Calculated properties

Compound  Space group  System  Method  Remark  Result  measured
CoPAs2Cl2  C2, No. 5  isolated sheet, 2 layers  rev-vdW-DF2  -  computed bandgap energy 0.21 eV  -
Mn-Co-Pd compound Mn2CoPd  P4/mmm, No. 123  -  DFT (PBEsol)  -  net spin moment 2.24 μB/atom  -
ruthenium iridium silicide (RuIr3Si8)  Cmmm, No. 65  -  DFT (PBEsol)  -  atomic volume 15.2 Å³/atom  -
niobium mononitride (NbN)  I41md, No. 109  (110) face, 5.1 Å film  r2SCAN meta-GGA  -  ionisation energy 2.96 eV  -
ferroelectric orthorhombic zirconium oxide(100)  -  10.6 Å film  DFT (PBEsol)  doubtful: it includes the strain energy of another functional's geometry  surface energy σ 1.47 J m⁻²  ZrO2 (monoclinic, P21/c): mean surface energy 1.9 J/m² (surface enthalpy, derived from experimental data)
Li-Ni-Al compound LiNiAl2  Fm-3m, No. 225  neutral Ni vacancy, 32-atom cell  WC  -  DOS near E_F (about ±0.4 eV) 0.251 states/eV per atom  -
LiCoO2  P4/mmm  -  optB88-vdW  -  DOS near E_F (about ±0.4 eV) 0.705 states/eV per atom; DOS spin polarization near E_F -54.40 %; maximum atom-resolved spin moment 1.807 μ_B  -
sodium copper arsenide (NaCuAs)  P63/mmc, No. 194  Ti replacing Na, 1 in 8  DFT (PBE)  doubtful  substitution energy E_sub -0.66 eV  -
Nb-Mo compound Nb2Mo3  -  (100) slab, about 13 Å thick ({211} on the underlying cubic axes), with W for the outermost Mo  WC  -  computed bandgap energy 0.00 eV  -
α-germanium(IV) nitride  -  neutral Li interstitial, 28-atom cell, Ge-rich  DFT (PBEsol)  doubtful: it includes the strain energy of another functional's geometry  defect formation energy -0.02 eV  -
Sc3GaO6  R3  -  MACE-MPA-0 (machine-learned potential)  -  atomic volume 11.5 Å³/atom  -
indium gallium selenide (In3GaSe4)  P3m1, No. 156  Br replacing Se (site 1 of 4), 1 in 16  PBE+D3(BJ)  -  unit-cell edge length a 3.976 angstrom; c-axis length 16.63 angstrom; average distance from the dopant site to its 3 nearest neighbors 2.821 angstrom; volume change per atom 0.288 %  -
HfZrN2  P-3m1  neutral N vacancy (next to 3 Hf and 3 Zr), 32-atom cell  r2SCAN meta-GGA  -  mean radial shift ⟨Δr⟩ of the defect's first neighbours (negative if inward) 0.035 angstrom; largest host-atom relaxation distance 0.059 angstrom  -
Li2NbSbO6  R3  neutral Li interstitial, 40-atom cell, from the pure elements  DFT (PBEsol)  doubtful: it includes the strain energy of another functional's geometry  defect formation energy -0.90 eV  -
Pt2Mo-type Ni2V(001)  Immm, No. 71  18.8 Å film  DFT (PBEsol)  -  computed bandgap energy 0.00 eV  -
Ti-Cu-Al compound Ti3CuAl2  P2/m, No. 10  -  DFT (PBE)  -  atomic volume 15.6 Å³/atom  -
rock-salt LiCl  Fm-3m  -  rev-vdW-DF2  -  highest phonon frequency at q = 0 for the cell used in the calculation 264.7 cm^-1  -
Mo2Ti2CN  I-4m2, No. 119  -  DFT (PBE)  -  formation energy from the elements -0.60 eV atom⁻¹  -
boron nitride (BN)  P-6m2, No. 187  -  rev-vdW-DF2  -  atomic volume 8.8 Å³/atom  BN (F-43m): volume 5.91 Å³/atom (diffraction)
L12 Ir3Nb(111)  -  9.1 Å film  RPBE  -  DOS near E_F (about ±0.2 eV) 0.823 states/eV per atom  -
monteponite (cadmium(II) oxide)  -  -  DFT (PBE)  doubtful  DOS near E_F (about ±0.4 eV) 0.049 states/eV per atom  -
TiNb2MoN4  P3m1  neutral Mo-on-Nb antisite (site 2 of 2), 32-atom cell  RPBE  -  DOS near E_F (about ±0.4 eV) 0.397 states/eV per atom  -
ZrAsBr  P3m1  -  DFT-LDA  -  average electron effective mass 0.76 m_e  -
Ge3Si(10-10)  P63mc, No. 186  7.0 Å film, hydrogen-capped  r2SCAN meta-GGA  -  ionisation energy 4.75 eV  -
ε-InSe  P-6m2  neutral O interstitial, 32-atom cell, In-rich  SevenNet-0+D3(BJ) (machine-learned potential)  -  defect formation energy -1.70 eV  -
In2SeS  P63mc, No. 186  -  rVV10  -  atomic volume 29.1 Å³/atom  -
Ti-Ru-Al compound Ti2RuAl  P4/mmm, No. 123  (110) face, 8.8 Å film  SCAN  -  DOS near E_F (about ±0.2 eV) 0.752 states/eV per atom  -
gallium aluminum phosphide (Ga3AlP4)  Pmm2, No. 25  -  HSE06@PBE  -  computed largest energy gap near the Fermi level 2.274 eV; computed energy gap between occupied and unoccupied states 2.274 eV  -
TiSiC2  P3m1, No. 156  -  DFT (PBE)  -  compression modulus 180 GPa  -
tungsten molybdenum silicide (WMo2Si6)  C222, No. 21  -  r2SCAN meta-GGA  -  formation energy from the elements -0.37 eV atom⁻¹  -
Mn2Co21B6  Fm-3m  neutral Mn-on-Co antisite (12-fold site), 29-atom cell  DFT (PBE)  -  DOS near E_F (about ±0.4 eV) 1.192 states/eV per atom; DOS spin polarization near E_F -27.30 %; net μ_spin per cell 29.18 μ_B; maximum atom-resolved spin moment 3.020 μ_B  -
HfTi3CN3  P4/mmm, No. 123  S replacing N (next to 6 Ti), 1 in 12  PET-MAD-S 1.6 (machine-learned potential)  -  substitution energy E_sub 1.42 eV  -